Calculated properties

Crystal & Symmetry & System & Functional & Remark & Result & experimental value \\
\hline
RuIr & P4/mmm & on the lattice of NbIr & MACE-MPA-0 (machine-learned potential) & - & elastic constant C44 181.9 GPa; Poisson's ratio (Hill average) 0.155; longitudinal speed of sound in a polycrystal 4.895 km/s; transverse speed of sound in a polycrystal 3.129 km/s; elastic Debye temperature 404.4 K & - \\
cadmium(II) telluride & - & at a pressure of 1.5 GPa & DFT-PBEsol & - & elastic constant C44 18.82 GPa; Poisson's ratio (Hill average) 0.374; longitudinal speed of sound in a polycrystal 3.315 km/s; transverse speed of sound in a polycrystal 1.485 km/s; elastic Debye temperature 155.3 K & CdTe (F-43m) at ambient pressure: C44 20.18 GPa (single crystal, 300 K), longitudinal speed of sound 3.08 km/s; CdTe (cubic, F-43m) at ambient pressure: Debye temperature 162 K (300 K); CdTe (zincblende, F-43m) at ambient pressure: Poisson's ratio 0.41, transverse speed of sound 1.7 km/s (300 K) \\
NbCu2Al & Fm-3m & - & DFT-PBEsol & - & elastic constant C44 74.70 GPa; Poisson's ratio (Hill average) 0.383; longitudinal speed of sound in a polycrystal 5.468 km/s; transverse speed of sound in a polycrystal 2.385 km/s; elastic Debye temperature 334.5 K & - \\
AuAg$_2$In & P$\bar{3}$m1 & - & PET-MAD-S 1.6 (machine-learned potential) & - & elastic constant C44 34.58 GPa; Poisson's ratio (Hill average) 0.381; longitudinal speed of sound in a polycrystal 3.103 km/s; transverse speed of sound in a polycrystal 1.362 km/s; elastic Debye temperature 172.2 K & - \\
rock-salt yttrium monosulphide & Fm$\bar{3}$m & at a pressure of 1 GPa & DFT-PBEsol & - & elastic constant C44 25.17 GPa; Poisson's ratio (Hill average) 0.297; longitudinal speed of sound in a polycrystal 5.947 km/s; transverse speed of sound in a polycrystal 3.196 km/s; elastic Debye temperature 390.6 K & YS (Fm-3m) at ambient pressure: C44 30 GPa; YS (NaCl structure, Fm-3m) at ambient pressure: Debye temperature 387 K (from elastic constants); YS (NaCl type, Fm-3m) at ambient pressure: Poisson's ratio 0.284 (polycrystal), longitudinal speed of sound 5794 m/s (polycrystal), transverse speed of sound 3181 m/s (polycrystal) \\
In$_4$P$_3$Bi & I$\bar{4}$2m & - & PET-OMAD-S (machine-learned potential) & - & elastic constant C44 33.29 GPa; Poisson's ratio (Hill average) 0.295; longitudinal speed of sound in a polycrystal 3.909 km/s; transverse speed of sound in a polycrystal 2.107 km/s; elastic Debye temperature 230.6 K & - \\
LiCu$_2$Ge & Fm$\bar{3}$m & - & DFT-PBEsol & - & elastic constant C44 89.83 GPa; Poisson's ratio (Hill average) 0.308 & - \\
Ba & Fm-3m & - & DFT-PBEsol & - & elastic constant C44 10.82 GPa; Poisson's ratio (Hill average) 0.261 & Ba (bcc, Im-3m): Poisson's ratio 0.28 \\
scheelite-type strontium molybdate(VI) & - & - & DFT-PBEsol & - & elastic constant C44 33.73 GPa; Poisson's ratio (Hill average) 0.298; longitudinal speed of sound in a polycrystal 4.957 km/s; transverse speed of sound in a polycrystal 2.660 km/s; elastic Debye temperature 363.4 K & C44 34.9 GPa (tetragonal, single crystal, 298 K), Poisson's ratio 0.301 (Hill average from single-crystal elastic constants, ultrasonic pulse), longitudinal speed of sound 5.079 km/s (Hill average from single-crystal elastic constants, ultrasonic pulse), transverse speed of sound 2.712 km/s (Hill average from single-crystal elastic constants, ultrasonic pulse), Debye temperature 252 K (scheelite, from elastic constants) \\
SrWSe4 & I41/a & - & PET-OMAD-S (machine-learned potential) & - & elastic constant C44 11.91 GPa; Poisson's ratio (Hill average) 0.369; longitudinal speed of sound in a polycrystal 2.807 km/s; transverse speed of sound in a polycrystal 1.278 km/s; elastic Debye temperature 140.3 K & - \\
LaCuO$_2$ & C2/m & - & DFT-PBEsol & doubtful: it relaxed to a cell whose proportions differ from the given one's by over 8% & elastic constant C44 10.69 GPa; Poisson's ratio (Hill average) 0.388; longitudinal speed of sound in a polycrystal 5.158 km/s; transverse speed of sound in a polycrystal 2.211 km/s; elastic Debye temperature 285.3 K & - \\
elemental rubidium & Im$\bar{3}$m & - & DFT-r2SCAN & - & elastic constant C44 1.89 GPa; Drude plasma energy (mean over directions) 3.830 eV; resistivity times mean free path, ρλ (mean over directions) 26.35 10⁻¹⁶ Ω m² & C44 1.71 GPa (cubic, single crystal, 170 K), plasma energy 3.65 eV (from optical plasma edge, core polarisation neglected) \\
ZnCSe$_3$ & R$\bar{3}$c & - & MACE-MPA-0 (machine-learned potential) & - & elastic constant C44 9.83 GPa; Poisson's ratio (Hill average) 0.369; longitudinal speed of sound in a polycrystal 3.339 km/s; transverse speed of sound in a polycrystal 1.521 km/s; elastic Debye temperature 183.2 K & - \\
elemental ruthenium & - & at a pressure of 6 GPa & PET-OMAD-S (machine-learned potential) & - & elastic constant C44 185.0 GPa; Poisson's ratio (Hill average) 0.256; longitudinal speed of sound in a polycrystal 6.963 km/s; transverse speed of sound in a polycrystal 3.988 km/s; elastic Debye temperature 559.9 K & Ru (P63/mmc) at ambient pressure: longitudinal speed of sound 6530 m/s, Debye temperature 600 K (0 K); Ru (hcp, P63/mmc) at ambient pressure: Poisson's ratio 0.25 (298 K, annealed), transverse speed of sound 3740 m/s; Ru (hexagonal, P63/mmc) at ambient pressure: C44 189.2 GPa (single crystal, 293 K, ultrasonic) \\
BGaP$_2$ & P$\bar{4}$m2 & - & PET-OMat-S (machine-learned potential) & - & elastic constant C44 92.35 GPa; Poisson's ratio (Hill average) 0.221; Vickers hardness (empirical estimate) 11.45 GPa; longitudinal speed of sound in a polycrystal 7.545 km/s; transverse speed of sound in a polycrystal 4.517 km/s; elastic Debye temperature 591.6 K & - \\